{"compound": "Tl2HgGeTe4", "space_group": "I-42m", "method": "HSE06", "calculated least direct gap [eV]": 0.69}
{"compound": "monoclinic W₂BaO₆", "space_group": "C2/m, No. 12", "method": "AFQMC on cohesion (with the RPA's size correction)", "cohesive energy by AFQMC [eV per atom]": 6.475, "share of the cohesive energy that comes from correlation [%]": 47}
{"compound": "tetragonal gadolinium ditelluride", "space_group": "P4/nmm, No. 129", "method": "r2SCAN", "remark": "the magnetic order is undecided", "magnetic moment [μB/atom]": 0.0}
{"compound": "rhombohedral Ga₄Ir₂Mn", "space_group": "R-3m, No. 166", "method": "r2SCAN", "calculated band gap [eV]": 0.0}
{"compound": "orthorhombic NiTaB₂", "space_group": "Pnma, No. 62", "measured": "volume = 9.58 Å³/atom (diffraction)", "method": "r2SCAN", "volume [Å³/atom]": 9}
{"compound": "orthorhombic iron diboride", "space_group": "Pnma, No. 62", "method": "HSEsol", "formation energy [eV/atom]": 0.0}
{"compound": "tetragonal FeNb₄P(110)", "space_group": "P4/nbm, No. 125", "method": "r2SCAN", "surface energy [J/m2]": 2.7}
{"compound": "trigonal W₂TeS₃", "space_group": "P3m1, No. 156", "method": "r²SCAN+rVV10", "volume [Å³/atom]": 20}
{"compound": "cubic Rh₆Ti₂B", "space_group": "Fm-3m, No. 225", "method": "r2SCAN", "density [g/cm³]": 10.00, "energy above competing phases [meV/atom]": -62, "cohesive energy [eV/atom]": 6.09, "states at Fermi level [per eV per atom]": 0.56}
{"compound": "rhombohedral Ag₆SbF₁₂(0001)", "space_group": "R-3, No. 148", "method": "r2SCAN", "work function [eV]": 6.2}
{"compound": "Ca4Bi2O", "space_group": "I4/mmm", "method": "r²SCAN+rVV10", "volume [Å³/atom]": 26}
{"compound": "cubic sodium hexafluoroarsenate", "space_group": "Fm-3m, No. 225", "method": "r2SCAN", "density [g/cm³]": 2.74, "energy above competing phases [meV/atom]": 10, "cohesive energy [eV/atom]": 3.73}
{"compound": "orthorhombic Ti₂AlO₅", "space_group": "Cmc2₁, No. 36", "method": "r²SCAN+U", "shear modulus [GPa]": 81, "Young's modulus [GPa]": 214}
{"compound": "orthorhombic Zr₂Sr₃O₇", "space_group": "Cmcm, No. 63", "method": "r2SCAN", "formation energy [eV/atom]": -3.5}
{"compound": "orthorhombic tantalum hemicarbide", "space_group": "Pbcn, No. 60", "method": "r2SCAN", "bulk modulus [GPa]": 282}
{"compound": "tetragonal Al₂GeSe", "space_group": "I-42d, No. 122", "method": "DD-RSH-CAM with spin-orbit coupling", "calculated excess of the least direct gap over the band gap by DD-RSH-CAM [eV]": 0.12}
{"compound": "hexagonal AlZnAg₆", "space_group": "P-6m2, No. 187", "system": "compare: mixture", "method": "PBEsol against the same mixture relaxed again", "energy in PBEsol above the mixture of its competing phases [meV per atom]": 22}
{"compound": "holmium orthoferrite (HoFeO₃)", "method": "r²SCAN+U", "shear modulus [GPa]": 93, "Young's modulus [GPa]": 240}
{"compound": "hexagonal SrP", "space_group": "P-62m, No. 189", "method": "HSE06", "formation energy [eV/atom]": -1.2}
{"compound": "orthorhombic holmium(III) sulfide", "space_group": "Pnma, No. 62", "method": "HSE06+D3", "formation energy [eV/atom]": -2.4}
{"compound": "orthorhombic Si₂BP", "space_group": "I2₁2₁2₁, No. 24", "method": "r2SCAN", "formation energy [eV/atom]": -0.1}
{"compound": "tetragonal CaGeTe₂", "space_group": "P4/mmm, No. 123", "method": "r²SCAN+rVV10", "shear modulus [GPa]": 29.9, "Young's modulus [GPa]": 74.1}
{"compound": "monoclinic Ba₃S₄I₂", "space_group": "C2/m, No. 12", "method": "r²SCAN+rVV10", "shear modulus [GPa]": 8, "Young's modulus [GPa]": 20}
{"compound": "V8MoCr2", "space_group": "C2/m", "system": "(40-3) surface", "method": "r2SCAN", "work function [eV]": 4.7}